{"formula": "GaAl2BSb4", "sg": "R3m, #160", "xc": "SCAN+rVV10", "volume per atom [Å^3/atom]": 26.3}
{"formula": "Sc4Zn3Ga", "sg": "R-3m, #166", "xc": "r2SCAN meta-GGA", "volume per atom [Å^3/atom]": 18.5}
{"formula": "Fr2MgZnI6", "sg": "P-3m1, #164", "xc": "DFT (PBEsol)", "volume per atom [Å^3/atom]": 39.4}
{"formula": "La2Sc2Ge2N", "sg": "I4/mmm", "xc": "HSE06 hybrid DFT", "volume per atom [Å^3/atom]": 22.1}
{"formula": "V3Cu2", "sg": "I4/mmm", "case": "at 3 GPa", "xc": "DFT-LDA", "volume per atom [Å^3/atom]": 11.8}
{"formula": "ZrAgAl", "sg": "P-6m2, #187", "case": "uniaxial strain ε = -0.75% along [0001]", "xc": "BLYP", "volume per atom [Å^3/atom]": 19.8}
{"formula": "NaGaGe", "sg": "P63/mmc, #194", "xc": "r2SCAN meta-GGA", "volume per atom [Å^3/atom]": 23.3}
{"formula": "BaCuSn3", "sg": "I4mm", "xc": "TM", "volume per atom [Å^3/atom]": 25.8}
{"formula": "SnGe8Si3", "sg": "P3m1, #156", "xc": "r2SCAN meta-GGA", "volume per atom [Å^3/atom]": 23.0}
{"formula": "IrAgCu2", "sg": "P4/mmm, #123", "case": "at 2.5 GPa", "xc": "r2SCAN meta-GGA", "volume per atom [Å^3/atom]": 13.5}
{"formula": "MgHf2Zr", "sg": "P4mm", "xc": "DFT-LDA", "volume per atom [Å^3/atom]": 21.1}
{"formula": "dhcp Pd", "case": "uniaxial strain ε = +1.6% along [11-20]", "xc": "HSE12s", "volume per atom [Å^3/atom]": 14.8, "measured": "unstrained Pd (Fm-3m): volume = 14.71 Å³/atom (diffraction)"}